DFT results

Task: estimate the PET-MAD-S 1.6 (machine-learned potential) result for monoclinic Cd₆HgMgS₄Se₄ (space group Pm, No. 6).
Answer: bulk modulus 53 GPa

Task: estimate the PET-OMat-S+D3(BJ) (machine-learned potential) result for a sheet of Mg2Al2S2Se3 (space group P-3m1) (2 layers).
Answer: cleavage energy 0.27 J/m2

Q: What does HSE06+D3(BJ) give for trigonal Sn₂S₃Te (space group P3m1, No. 156)?
A: The density of states within about 0.4 eV of the Fermi level is 0.141 states/eV per atom.

Q: What does LDA give for tetragonal CdTl₂GeSe₄ (space group I4̄2m, No. 121)?
A: The volume is 25.0 Å³/atom.

Q: What does LDA give for the (110) CsCl-type AuSc surface (d_slab = 19.0 Å)?
A: The work function is 3.90 eV.

Task: estimate the r²SCAN+rVV10 result for the (101) tetragonal AlNb₄B surface (space group P4/mcc, No. 124) (d_slab = 5.8 Å).
Answer: surface energy 2.89 J/m2

Task: estimate the SG4 result for the (010) monoclinic AlIn₂F₆ surface (space group C2/m, No. 12) (d_slab = 3.6 Å) (remark: doubtful: it includes the strain energy of another functional's geometry).
Answer: surface energy 0.21 J/m2

Q: What does PBEsol give for monoclinic Ag₂GeS₃ (space group P2₁/c, No. 14)?
A: The electron effective mass is 0.18 m_e.

Q: What does r2SCAN give for the (010) monoclinic Ga₄Ni₂Ca₃ surface (space group C2/m, No. 12) (d_slab = 6.4 Å)?
A: The surface energy is 1.09 J/m2.

Task: estimate the HSE06 result for Si substituting for C (next to 5 Nb and 1 Ti) in TiNb2WC2 (space group Pm) (1 in 8).
Answer: density of states within about 0.4 eV of the Fermi level 0.344 states/eV per atom

Task: estimate the r2SCAN result for In substituting for Cd (next to 3 S and 1 Se) in Cd6S4SeTe (space group R3) (1 in 12).
Answer: lattice constant a 7.441 Å, lattice constant c 20.87 Å, mean distance from the doped site to its 4 nearest neighbours 2.717 Å and change in volume per atom 1.403 %

Q: What does LDA (VWN) give for nickel-site silver (AgNi) (site 4 of 4) in orthorhombic Ni₉Fe₂Mn (space group Cmmm, No. 65) (11.1% Ag substitution)?
A: The density of states within about 0.4 eV of the Fermi level is 0.875 states/eV per atom, the spin polarisation near the Fermi level is -40.55 %, the net spin moment of the cell is 13.86 μB and the largest spin moment on one atom is 3.363 μB.

Task: estimate the PBEsol result for the (100) orthorhombic AlInAsSb surface (space group Pmmn, No. 59) (d_slab = 22.5 Å).
Answer: theoretical band gap 0.00 eV

Task: estimate the SevenNet-0 (machine-learned potential) result for nitrogen-site arsenic (AsN) (site 2 of 4) in tetragonal Zr₄HfCN₄ (space group I4mm, No. 107) (1-in-20 replacement).
Answer: substitution energy 3.92 eV

Q: What does r2SCAN give for the (100) tetragonal CrNb₄N₅ surface (space group I4/m, No. 87) (d_slab = 3.4 Å) (remark: doubtful: the result may have an error that comes from the set-up or the analysis)?
A: The largest spin moment on one atom is 2.856 μB.

Task: estimate the PBEsol+DMFT result for tetragonal In₃Co₄Ru (space group P4/mmm, No. 123).
Answer: largest lasting moment of a d shell in the paramagnet 0.868 μB, largest instantaneous moment of a d shell 1.607 μB and mass enhancement of the quasiparticles 2.223

Task: estimate the r²SCAN+rVV10 result for the (0001) hexagonal Sn₃Au₂ surface (space group P6₃/mmc, No. 194) (d_slab = 13.1 Å).
Answer: work function 4.25 eV

Q: What does PET-OMat-S (machine-learned potential) give for neutral antisite tellurium on the antimony sublattice (TeSb) (next to 2 Se and 4 Te) in a sheet of Sb₂SeTe₂ (20-atom simulation cell, with respect to the elemental phases)?
A: The formation energy is 0.89 eV.

Task: estimate the PBEsol result for the (100) tetragonal AlGaZn₂Ca surface (space group I4̄m2, No. 119) (d_slab = 8.1 Å) (remark: doubtful).
Answer: work function 3.91 eV

Q: What does evGW0@r²SCAN give for oxygen-site arsenic (AsO) (4-fold site) in rhombohedral InBi₃O₆ (space group R3̄, No. 148) (1-in-24 replacement)?
A: The theoretical gap between filled and empty levels is 1.362 eV.

Task: estimate the optB88-vdW result for MnPdNi4 (space group F-43m).
Answer: density of states within about 0.4 eV of the Fermi level 1.464 states/eV per atom, spin polarisation near the Fermi level -17.64 % and largest spin moment on one atom 3.607 μB

Q: What does r2SCAN give for monoclinic Ca₄H₆BrCl (space group C2/m, No. 12)?
A: The mean distance from Br to its 14 nearest neighbours is 3.188 Å and the mean distance from Cl to its 14 nearest neighbours is 3.164 Å.

Task: estimate the HSE12 result for the (100) tetragonal PtCs₂F₄Cl₂ surface (space group I4/mmm, No. 139) (d_slab = 3.5 Å).
Answer: electron affinity 3.48 eV

Q: What does PBEsol give for tetragonal GaPdRuHf (space group I4̄m2, No. 119)?
A: The volume is 15.3 Å³/atom.

Task: estimate the HSE06 result for a neutral magnesium vacancy (VMg) in tetragonal magnesium germanium diphosphide (MgGeP₂) (space group P4̄m2, No. 115) (32-atom supercell).
Answer: theoretical widest gap near the Fermi level 0.740 eV and theoretical gap between filled and empty levels 0.000 eV
Measurements on undoped MgGeP2 (sphalerite, F-43m) find a band gap of 2.0 eV.

Q: What does r²SCAN+rVV10 give for the (010) surface of PtNi3Si4 (space group P21/m) (8.5 Å film)?
A: The work function is 4.84 eV.

Task: estimate the PBEsol result for monoclinic Ta₂Cr₂C₃ (space group C2/m, No. 12) (remark: without LO-TO splitting).
Answer: highest zone-center phonon 780 cm-1

Task: estimate the r²SCAN+D3(BJ) result for a sheet of hexagonal Pb₂KC₂O₆F (space group P6₃/mmc, No. 194) (2-layer stack).
Answer: theoretical band gap 3.56 eV
As measured, bulk Pb2KC2O6F (P63/mmc) has a band gap of 3.9 eV (UV-vis absorption edge).

Q: What does r2SCAN give for oxygen-site phosphorus (PO) (site 4 of 8) in monoclinic TiTa₂HfO₈ (space group Cm, No. 8) (1-in-24 replacement)?
A: The lattice constant a is 10.89 Å, the lattice constant b is 3.896 Å, the lattice constant c is 8.048 Å, the mean distance from the doped site to its 3 nearest neighbours is 2.358 Å and the change in volume per atom is 3.825 %.

Q: What does HSE06 give for hexagonal Ga₂Gd (space group P6/mmm, No. 191) (remark: doubtful: it includes the strain energy of another functional's geometry)?
A: The formation energy is -0.71 eV/atom.
Measurements on it find a formation enthalpy of -218.4 kJ/mol (high-temperature direct synthesis calorimetry).

Q: What does HSE12s+SOC give for the (11-20) surface of HfTaB4 (space group P6/mmm) (6.2 Å film)?
A: The density of states within about 0.2 eV of the Fermi level is 0.226 states/eV per atom.

Q: What does MACE-MPA-0 (machine-learned potential) give for tetragonal SnGaPt₄ (space group P4/mmm, No. 123)?
A: The bulk modulus is 150 GPa.